DFT results

formula & space group & measured & method & volume per atom [Å3/atom] \\
\hline
ScAlN2 & Pna21 & - & HSEsol & 11.8 \\
Zr2AsTe2 & R-3m & - & r²SCAN+D4 & 26.5 \\
intermetallic Ni$_{3}$PdZn$_{4}$ & I4/mmm & - & r2SCAN meta-GGA & 12.2 \\
intermetallic Cu$_{4}$HgSn & F-43m & - & r2SCAN meta-GGA & 14.8 \\
Mn3Fe4Co8Ga & P4/mmm & - & r2SCAN meta-GGA & 11.5 \\
HfTa$_{2}$N (hafnium tantalum nitride) & P4/nmm & - & r2SCAN meta-GGA & 15.1 \\
intermetallic Ti$_{3}$Cu & Pm-3n & Ti3Cu (P4/mmm): volume = 15.53 Å³/atom (diffraction) & DFT (PBEsol) & 14.9 \\
HgO & P41 & HgO (Imm2): volume = 16.13 Å³/atom (diffraction) & r²SCAN+D4 & 17.1 \\
PbRh$_{2}$O$_{4}$ (lead rhodium oxide) & Pmmn & - & r2SCAN meta-GGA & 13.7 \\
CuTeSe & P3m1 & - & vdW-DF3-opt2 & 20.8 \\
intermetallic HgTl$_{3}$ & Pm-3m & - & r2SCAN meta-GGA & 28.8 \\
TlCuO (thallium copper oxide) & Cmcm & - & r²SCAN+U & 19.0 \\
MoHS & Pm & - & r2SCAN meta-GGA & 15.4 \\
Be$_{2}$Ga$_{3}$BO$_{8}$ & R3 & - & r2SCAN meta-GGA & 10.0 \\
Zr5Al2SiN & I4/mcm & - & r2SCAN meta-GGA & 18.9 \\
Be$_{8}$GeSi$_{2}$As$_{2}$Se$_{7}$ & Pmn2$_{1}$ & - & r2SCAN meta-GGA & 18.0 \\
Rb$_{2}$BaFeCrO$_{8}$ & R3m & - & r²SCAN+U & 16.5 \\
Y$_{2}$ZnGaGeAsO$_{2}$ & R3m & - & r²SCAN+rVV10 & 17.5 \\
LiNbO3-type zinc metagermanate & R3c & - & r2SCAN meta-GGA & 9.5 \\
CdI2-type silicon(IV) sulfide & - & SiS2 (I-42d): volume = 21.34 Å³/atom (diffraction) & HSE06+D3 & 17.2 \\
Os12GeSi11 & P3 & - & r2SCAN meta-GGA & 13.6 \\
Ti$_{4}$GeN$_{3}$ & P6$_{3}$/mmc & - & r²SCAN+rVV10 & 11.0 \\
intermetallic La$_{6}$MgIn & Fm-3m & - & r2SCAN meta-GGA & 33.2 \\
intermetallic Ca$_{4}$Mg$_{13}$Al$_{12}$ & I-43m & - & r2SCAN meta-GGA & 21.1 \\